Simulation summary

(11-20) PbSnTe2 surface (R-3m, no. 166), 9.0 Å film; DFT (PBEsol); calculated lowest direct bandgap 0.664 eV
In2B3AlAs6 (Cm, no. 8); DFT (PBEsol); B–neighbour distance averaged over the 4 closest atoms 2.159 Å
InAlN2 (P3m1), neutral Al-on-In antisite (site 2 of 4), 48-atom cell; DFT (PBE); calculated widest DOS gap near the Fermi level EF 0.524 eV; calculated HOMO-LUMO energy gap ΔEHL 0.524 eV; vs experiment: Al0.5In0.5N (alloy, wurtzite, P63mc): optical gap 2.56 eV (film, sputtered on sapphire, degenerate n-type 10^20-10^21 cm-3, Burstein-Moss shifted)
Sc3HfZr2FeTe2 (Pm, no. 6); DFT (PBE) (remark: doubtful); Zr–neighbour distance averaged over the 2 closest atoms 2.843 Å; Hf–neighbour distance averaged over the 2 closest atoms 2.512 Å
beta-Si3N4 (P63/m), C substituting for N (site 1 of 2), 1 in 16; DFT (PBE); largest single-site spin moment (m_max) 0.230 Bohr magnetons
Ge2SbInS5 (P3m1, no. 156), atomically thin sheet, 1 layer; r2SCAN+SOC; calculated energy band gap 0.97 eV
PtNi2Cu2Al5 (P3m1, no. 156); EAM (force field); C44 24.05 GPa; νH 0.404; longitudinal wave velocity of the polycrystalline aggregate 4.165 km/s; speed of sound (shear waves, polycrystal) 1.669 km/s; Debye temperature (elastic) 226.9 K
WHf3S5Se3 (Pm, no. 6); PBE+D3(BJ); calculated energy band gap 0.00 eV
LaIn3 (R-3m, no. 166); r2SCAN meta-GGA; average DOS within approximately ±0.4 eV of the Fermi level 0.450 states/eV per atom
(110) ThCoGa4 surface (Cmcm, no. 63), 11.9 Å film; DFT (PBEsol); surface energy per unit area 1.49 J/m^2
geikielite (magnesium titanate), (0001)-oriented surface, 13.9 Å film; SevenNet-l3i5 (machine-learned potential); surface energy per unit area 1.00 J/m^2
WGeSi (I4mm), (100) surface, 8.1 Å film; DFT-LDA (remark: doubtful: it includes the strain energy of another functional's geometry); surface energy per unit area 2.64 J/m^2
ZrTi5N6 (P-3m1, no. 164); DFT (PBEsol); average DOS within approximately ±0.4 eV of the Fermi level 0.384 states/eV per atom
Si3C2 (R-3m), neutral C-on-Si antisite (next to 1 C), 40-atom cell; GFN1-xTB (tight binding); average DOS within approximately ±0.4 eV of the Fermi level 0.119 states/eV per atom
(100) MgPbO2 surface (P4/nmm, no. 129), 9.6 Å film; DFT (PBE); calculated lowest direct bandgap 1.447 eV
WSeTe (P6_3mc, no. 186); DFT (PBE); calculated widest DOS gap near the Fermi level EF 0.886 eV; calculated HOMO-LUMO energy gap ΔEHL 0.886 eV
MgO (magnesium oxide) (Fm-3m, no. 225), Cl_O center, 1 in 16; SevenNet-l3i5 (machine-learned potential); substitution energy E_sub 5.60 eV
(11-20) NaInSe2 surface (R-3m, no. 166), 4.0 Å film; DFT (PBEsol); surface energy per unit area 0.25 J/m^2
ordered InAs0.25P0.75 (P-43m, no. 215); DFT-LDA (remark: doubtful: it includes the strain energy of another functional's geometry); enthalpy of mixing ΔH_mix from the F-43m end members InP and InAs 4.317 meV per atom
2H-tungsten diselenide, As_Se center, under -0.5% of biaxial strain in the (0001) plane, 1 in 16; HSE06 hybrid DFT (remark: doubtful); cell spin magnetic moment 0.500 Bohr magnetons; largest single-site spin moment (m_max) 0.075 Bohr magnetons
ordered Sn0.5Ge1.5SiN4 (Pm, no. 6), Al_Ge center (site 2 of 3), 1 in 6; DFT (PBE); unit-cell edge length a 7.942 Å; unit cell dimension b 3.103 Å; cell length c 8.120 Å; average distance from the dopant site to its 4 nearest neighbors 1.840 Å; change in cell volume per atom 0.500 %
(11-20) ordered Hg0.5Zn0.5Se surface (P3m1, no. 156), 8.3 Å film; PET-OMAD-S (machine-learned potential); surface energy per unit area 0.19 J/m^2
(11-20) ordered Sn1.5Ge0.5C surface (P3m1, no. 156), 7.5 Å film; DFT (PBEsol); calculated energy band gap 0.26 eV
Y3LuO6 (R3, no. 146); DFT (PBE); me* 0.49 m₀
VNbO4 (Imm2, no. 44), N_O center (next to 1 Nb and 1 V), 6.25% N; DFT (PBEsol); unit-cell edge length a 3.919 Å; unit cell dimension b 6.106 Å; cell length c 8.754 Å; average distance from the dopant site to its 2 nearest neighbors 1.792 Å; change in cell volume per atom -0.433 %
(010) orthorhombic nickel germanide surface (Pnma, no. 62), 3.5 Å film; DFT-LDA; average DOS within approximately ±0.4 eV of the Fermi level 0.643 states/eV per atom
Mg2ZnPAs (P3m1, no. 156), As_Zn⁰ center, 30-atom cell; DFT (PBEsol); calculated HOMO-LUMO energy gap ΔEHL 0.000 eV
CdCl2 (R-3m), sheet, 4 layers; HSE06@PBE; calculated lowest direct bandgap 4.899 eV; vs experiment: bulk CdCl2 (R-3m): band gap 6.4 eV (single crystal, near-normal-incidence reflectance)
Re2C (P63/mmc), neutral C interstitial, 24-atom cell, Re-rich; r2SCAN meta-GGA (remark: doubtful: it includes the strain energy of another functional's geometry); E_form 3.55 eV
Ti2GaAl (Pmmm); DFT (PBE); average DOS within approximately ±0.2 eV of the Fermi level 0.840 states/eV per atom; average vF 3.212 10⁵ m/s; arithmetic mean of the Voigt and Reuss shear moduli 68.85 GPa; polycrystalline Young's modulus (Hill) 172.7 GPa; νH 0.255; longitudinal wave velocity of the polycrystalline aggregate 6.473 km/s
(001) Mg2ZnO3 surface (Immm, no. 71), 9.1 Å film; DFT (PBE); calculated lowest direct bandgap 1.345 eV
(111) L12 VPt3 surface, 6.8 Å film; r2SCAN meta-GGA (remark: doubtful); E_vac − EF 5.07 eV